Crystal	Space group	Case	Functional	Remark	Result	experiment
CaYAuSn	F-43m	-	DFT-r2SCAN	-	lattice constant a 7.404 Å	-
Ge	I4/mmm	-	PET-MAD-S 1.6 (machine-learned potential)	doubtful: it relaxed to a cell whose proportions differ from the given one's by over 8%	volume 19.0 Å³ per atom	Ge (Fd-3m): volume = 22.64 Å³/atom (298 K, diffraction)
Ru4Bi7Pb	Cm	-	DFT-PBEsol	-	volume 23.6 Å³ per atom	-
BaH2Sn2O4	P21/m	Cs replacing Ba (Cs_{Ba}), 1 in every 4 substituted	DFT-r2SCAN	-	calculated widest gap near the Fermi level 2.211 eV; calculated gap between filled and empty levels 0.000 eV	-